Simulation summary

When tetragonal CaAuZn$_{2}$Si (calcium gold zinc silicide) [#107] (ε_[100] = -1.2%, uniaxial) is calculated with PET-OMAD-S (machine-learned potential), the volume is 18.1 Å³/atom.

When tetragonal Ta$_{3}$Nb$_{2}$Au intermetallic [#123] is calculated with MS0, the volume is 17.5 Å³/atom.

We ran HISS+SOC on SrPd [R-3m] and found that its volume is 35.1 Å³/atom.

When Sr4GeSeI2 [P2/m] is calculated with PBEsol, the volume is 35.0 Å³/atom.

We ran MACE-MPA-0 (machine-learned potential) on monoclinic InGeGaTe$_{3}$ [#5] and found that its volume is 28.2 Å³/atom.

When orthorhombic InGa$_{3}$As$_{2}$Bi$_{2}$ [#38] is calculated with r2SCAN+D4, the volume is 28.3 Å³/atom.

We ran PBEsol on cubic Ba$_{2}$LuPO$_{6}$ [#225] and found that its volume is 12.4 Å³/atom.

We ran PBEsol on D019 Ti$_{3}$In [#194] and found that its volume is 17.5 Å³/atom.

When Ni2AuSi [P4/mmm] is calculated with SCAN, the volume is 12.1 Å³/atom.

Experiment gives unstrained BaTiO3 (R3m) a volume of 12.84 Å³/atom (diffraction). When rhombohedral BaTiO$_{3}$ [#160] ((11$\bar{2}$0) in-plane biaxial strain of -0.8%) is calculated with MACE-MPA-0 (machine-learned potential), the volume is 13.3 Å³/atom.

We ran r²SCAN on tetragonal Fr$_{2}$AsOCl$_{4}$F [#107] (ε_[001] = -2.4%, uniaxial) and found that its volume is 29.5 Å³/atom.

When rhombohedral Hg$_{2}$Ga$_{2}$O$_{5}$ (mercury gallium oxide) [#160] is calculated with HSE12, the volume is 12.7 Å³/atom.

When tetragonal Zr$_{3}$In$_{2}$Al intermetallic [#123] is calculated with r²SCAN, the volume is 21.0 Å³/atom.

When BaCaBiSbO6 [R3] is calculated with SOGGA11-X, the volume is 15.1 Å³/atom.

In experiments on unstrained BeSiN2 (Pna21), the volume is 8.36 Å³/atom (diffraction). We ran PBEsol on chalcopyrite BeSiN2 [I-42d] (-0.75% biaxial strain in the (100) plane) and found that its volume is 8.3 Å³/atom.

We ran optPBE-vdW on CaTlSCl [R3m] and found that its volume is 28.8 Å³/atom.

We ran SG4 on W3Si5Ge [C2] and found that its volume is 13.6 Å³/atom.

When TaAu [P4/nmm] (4 + 4 superlattice) is calculated with r²SCAN, the volume is 17.7 Å³/atom.

When rhombohedral MgGa$_{2}$O$_{4}$ (magnesium gallium oxide) [#160] is calculated with PET-OMat-S (machine-learned potential), the volume is 10.7 Å³/atom.

When tetragonal EuAg$_{2}$Zn$_{2}$ intermetallic [#139] is calculated with PBEsol, the volume is 19.8 Å³/atom.

We ran PBEsol on cubic Au$_{4}$Pb$_{4}$Bi$_{3}$Sb (gold lead bismuth antimonide) [#215] and found that its volume is 27.5 Å³/atom.

When orthorhombic NbFeNiIn intermetallic [#44] is calculated with r2SCAN+rVV10, the volume is 14.6 Å³/atom.

We ran r²SCAN on Mn3ZnS2Te2 [R3m] (remark: not the ground state) and found that its volume is 26.2 Å³/atom.

We ran LDA on tetragonal TiZrCu$_{2}$ intermetallic [#99] and found that its volume is 14.8 Å³/atom.

Experiment gives unstrained BaSiN2 (Cmce) a volume of 15.09 Å³/atom (150 K, diffraction). We ran PET-OMat-S (machine-learned potential) on tetragonal BaSiN$_{2}$ [#122] ((110) in-plane biaxial strain of +0.8%) and found that its volume is 14.9 Å³/atom.

When tetragonal Co$_{2}$NiAl intermetallic [#123] is calculated with EAM (force field) (remark: doubtful: it relaxed to a cell whose proportions differ from the given one's by over 8%), the volume is 12.3 Å³/atom.

We ran r²SCAN on rhombohedral Pb$_{4}$GeS$_{4}$Se [#160] and found that its volume is 26.0 Å³/atom.

When WS3 [Imma] is calculated with SCAN+rVV10, the volume is 19.0 Å³/atom.

When cubic IrRhZnSn intermetallic [#216] is calculated with AM05, the volume is 14.9 Å³/atom.

We ran MS-PBEl on tetragonal ZrZnPb$_{2}$ intermetallic [#123] (at 1.5 GPa) and found that its volume is 22.4 Å³/atom.

When monoclinic Ag$_{2}$In$_{2}$Se$_{3}$S [#6] is calculated with r²SCAN, the volume is 27.5 Å³/atom.

We ran r²SCAN on rhombohedral MgCd$_{4}$Se$_{5}$ (magnesium cadmium selenide) [#160] ((0001) in-plane biaxial strain of +1.2%) and found that its volume is 28.7 Å³/atom.